DFT results

IrPoI (C2/m, No. 12) by r²SCAN+rVV10 → average volume per atom 28.8 Å³ per atom
NaHfReH6 (F-43m, No. 216) by r2SCAN → average volume per atom 8.4 Å³ per atom
Na2MgSnS4 (I-42m) by r2SCAN → average volume per atom 25.9 Å³ per atom
tetragonal SZO by r2SCAN → average volume per atom 13.9 Å³ per atom [expt.: SrZrO3 (Pnma): volume 13.79 Å³/atom (diffraction)]
La2C2I (C2/m, No. 12) by r²SCAN+rVV10 → average volume per atom 23.9 Å³ per atom
MgInGaTe4 (I-4, No. 82) by r²SCAN+rVV10 → average volume per atom 33.3 Å³ per atom
Ba2S3 (Ibam) by r²SCAN+rVV10 → average volume per atom 34.5 Å³ per atom
CoCuAl6Te2 (P4mm, No. 99) by r²SCAN+rVV10 → average volume per atom 19.9 Å³ per atom
CsCrF7 (R3, No. 146) by r²SCAN+rVV10 → average volume per atom 14.9 Å³ per atom
LiGeI3 (R3c, No. 161) by r²SCAN+rVV10 → average volume per atom 32.3 Å³ per atom
B19 TiPt (Pmma, No. 51) by r2SCAN → average volume per atom 15.5 Å³ per atom [expt.: TiPt (Pm-3m): volume 16.26 Å³/atom (diffraction)]
GaBrCl2 (C2/m, No. 12) by rev-vdW-DF2 → average volume per atom 29.5 Å³ per atom
TbMgNi4H4 (Pmn21, No. 31) by r2SCAN → average volume per atom 9.6 Å³ per atom
Rb4AgScF10 (P4/mmm) by r²SCAN+rVV10 → average volume per atom 18.6 Å³ per atom
PbNb5Se8 (C2/m, No. 12) by r2SCAN → average volume per atom 21.1 Å³ per atom
CrSCl (chromium sulfide chloride) (Pmmn, No. 59) by r²SCAN+rVV10 → average volume per atom 19.9 Å³ per atom